compound; space group; case; theory; result; experimental value
arsenic(III) selenide; -; nanosheet, -1.2% in-plane uniaxial strain perpendicular to the shortest lattice vector; GGA-PBE; "energy difference ΔE with respect to the unstrained lattice 0.357 meV per atom; uniaxial stress as force per unit width (positive for tension) -0.224 N/m"; -
LiLaTi2O6; I-42m; at 3 GPa; GGA-PBE; "unit cell dimension a 5.391 Å; unit-cell edge length c 7.780 Å; mass density 4.959 g/cc; nearest-neighbor distance averaged over all atoms 2.048 Å; minimum first-shell coordination distance d_min of Li 2.385 Å; longest Li–neighbour distance in the first coordination sphere 2.695 Å"; -
tetragonal WCu; P4/mmm; -; GGA-PBEsol; lowest optical phonon frequency at Γ (imaginary shown as negative) 155.1 cm-1; -
MgZnO2; Cmmm; +1.6% biaxial strain in the (001) plane; HSE06@PBE; computed lowest direct band-gap energy E_dir 3.692 eV; MgZnO2 (alloy, P63mc): band gap = 4.5 eV (film)